rev-vdW-DF2 gives YCuSb<sub>2</sub> in P4/nmm (remark: doubtful: it includes the strain energy of another functional's geometry) an E<sub>form</sub> of -0.64 eV atom⁻¹.

r2SCAN+D4 predicts that BiGaO3 in Pcca (remark: doubtful: it includes the strain energy of another functional's geometry) has an E<sub>form</sub> of -1.77 eV atom⁻¹.

r2SCAN gives LaNi4Ga6 in P-6m2 an E<sub>form</sub> of -0.48 eV atom⁻¹.

WC predicts that MgYAu<sub>2</sub> in P4/mmm (remark: doubtful: it includes the strain energy of another functional's geometry) has an E<sub>form</sub> of -0.74 eV atom⁻¹.

MACE-MPA-0 (machine-learned potential) predicts that Co<sub>4</sub>Pt<sub>6</sub>Ni<sub>2</sub>Cu<sub>3</sub>Au in P1 has an E<sub>form</sub> of -0.06 eV atom⁻¹.

HSE06 predicts that Mg<sub>2</sub>BiN in R-3m (remark: doubtful: it includes the strain energy of another functional's geometry) has an E<sub>form</sub> of -0.57 eV atom⁻¹.

vdW-DF-cx gives Hf<sub>3</sub>Fe<sub>2</sub>In in P4/mmm (remark: doubtful: it includes the strain energy of another functional's geometry) an E<sub>form</sub> of -0.28 eV atom⁻¹.

PBEsol predicts that Ru<sub>2</sub>NiCu<sub>5</sub> in P3m1 has an E<sub>form</sub> of 0.16 eV atom⁻¹.

PET-MAD-S 1.6 (machine-learned potential) gives Sr<sub>4</sub>CuPd<sub>3</sub> in Pm an E<sub>form</sub> of -0.45 eV atom⁻¹.

LDA gives Cu2Al2SSe3 in C2 (remark: doubtful: it includes the strain energy of another functional's geometry) an E<sub>form</sub> of -0.66 eV atom⁻¹.

MS-B86bl predicts that MgHf<sub>4</sub>N<sub>5</sub> in I4/m (remark: doubtful: it includes the strain energy of another functional's geometry) has an E<sub>form</sub> of -1.57 eV atom⁻¹.

HSE06 gives YGa<sub>6</sub> in P4/nbm (remark: doubtful: it includes the strain energy of another functional's geometry) an E<sub>form</sub> of -0.37 eV atom⁻¹.

HSE06 predicts that MgHfPt<sub>2</sub>Bi<sub>2</sub> in I-42d (remark: doubtful: it includes the strain energy of another functional's geometry) has an E<sub>form</sub> of -0.81 eV atom⁻¹.

LDA predicts that Ge7Si3C6 in Cm (remark: doubtful: it includes the strain energy of another functional's geometry) has an E<sub>form</sub> of 0.57 eV atom⁻¹.

HSE06 gives Mg2NH in Fd-3m an E<sub>form</sub> of -0.56 eV atom⁻¹.

rev-vdW-DF2 gives Bi2Se2Te in Immm (remark: doubtful: it includes the strain energy of another functional's geometry) an E<sub>form</sub> of -0.22 eV atom⁻¹. In the lab, Bi2Se2Te (R-3m) shows a formation enthalpy of -128 kJ/mol.

r2SCAN gives Sr<sub>2</sub>Ni<sub>3</sub> in Immm an E<sub>form</sub> of 0.06 eV atom⁻¹.

SG4 gives Ti<sub>4</sub>WRu<sub>3</sub> in P4/mmm (remark: doubtful: it includes the strain energy of another functional's geometry) an E<sub>form</sub> of -0.54 eV atom⁻¹.

BEEF-vdW predicts that Ba2Ti13O22 in Cmce has an E<sub>form</sub> of -3.01 eV atom⁻¹.

TM predicts that In<sub>3</sub>Au<sub>2</sub>Sb<sub>2</sub>P<sub>3</sub> in Cm (remark: doubtful: it includes the strain energy of another functional's geometry) has an E<sub>form</sub> of 0.09 eV atom⁻¹.

LDA predicts that NbO<sub>2</sub> (niobium dioxide) in P2<sub>1</sub>/c (remark: doubtful: it includes the strain energy of another functional's geometry) has an E<sub>form</sub> of -2.98 eV atom⁻¹. As measured, Nb2O4 (I41/a) has a formation enthalpy of -387.8 kcal/mol (298 K).

vdW-DF2 gives BaV<sub>2</sub>O<sub>6</sub> (barium metavanadate) in C222 an E<sub>form</sub> of -3.01 eV atom⁻¹. In experiments on it, the formation enthalpy is -2280 kJ/mol (298 K, thermochemical tables).

OFR2 gives BaCuAs in I41md (remark: doubtful: it includes the strain energy of another functional's geometry) an E<sub>form</sub> of -0.81 eV atom⁻¹.

r2SCAN+SOC predicts that HfAu<sub>2</sub>Zn in Fm-3m has an E<sub>form</sub> of -0.48 eV atom⁻¹.